DFT results

According to DFT (LDA), Mo₄SeTe₇ in P3m1 has a m_h* (harmonic average over directions) of 1.344 m0.

According to DFT-PBEsol, Pb2TiSnO6 in I4/m has an electron effective mass of 0.33 m0.

At the DFT-PBEsol level, perovskite SrTaNO₂ (+1.2% biaxial strain in the (001) plane) shows an electron effective mass of 0.44 m0.

At the rSCAN level, Ag₃Sb in Pmm2 shows an electronic DOS in a window of about ±0.2 eV centered on the Fermi energy of 0.286 states/eV per atom and an average Fermi velocity of 9.477 10⁵ m/s.

According to PBE+D3(BJ), HfTaSe₄ in P2/m (-2.4% biaxial strain in the (100) plane) has a distance from Se to its farthest first-shell neighbor of 2.635 Å and an out-of-plane strain normal to (100) of 0.980 %.

At the DFT-PBE level, MoSTe in P63mc (remark: doubtful: it includes the strain energy of another functional's geometry) shows a ΔE_f of -0.48 eV atom⁻¹.

At the GFN1-xTB (tight binding) level, h-BN in P6₃/mmc (-3% biaxial strain in the (0001) plane) shows a strain energy per atom of 61.30 meV atom⁻¹ and an average in-plane normal stress (+ tensile, − compressive) of -38.22 GPa.

At the DFT-r2SCAN level, Ni₆Al₂BiSb in Pmm2 shows a cell volume per atom of 14.6 Å3/atom.

According to DFT-PBEsol, AuLi2AsSe4 in P-42m has a lowest q = 0 optical phonon frequency ν_opt (minus sign if imaginary) of 20.04 cm-1.

At the PET-MAD-S 1.6 (machine-learned potential) level, In₂GaSb₂Bi in Cm (remark: without LO-TO splitting) shows a highest optical phonon frequency at Γ of 202 cm-1.

At the DFT-r2SCAN level, TeMoO₆ in P4/mmm (at 7.5 GPa) shows a cell volume per atom of 12.8 Å3/atom.

According to vdW-DF-C09, BaCd₂CTe in P3m1 has a compression modulus of 54 GPa.

At the DFT-PBEsol level, Pb4SSe2Te in C2/m shows a cell volume per atom of 28.7 Å3/atom.

At the DFT-PBEsol level, TaWCSi in C2/m shows a ΔE_f of -0.22 eV atom⁻¹.

At the DFT (LDA) level, fresnoite (Ba₂TiSi₂O₈) (-0.75% biaxial strain in the (100) plane) shows a cell volume per atom of 14.0 Å3/atom. When unstrained Ba2TiSi2O8 (P4bm) is measured, the volume is 14.55 Å³/atom (diffraction).

According to PBE+D3(BJ), β-brass (CuZn) in Pm-3m (remark: doubtful: it includes the strain energy of another functional's geometry) has a relative energy E_rel vs. the CuPt-type polymorph of -35.55 meV atom⁻¹.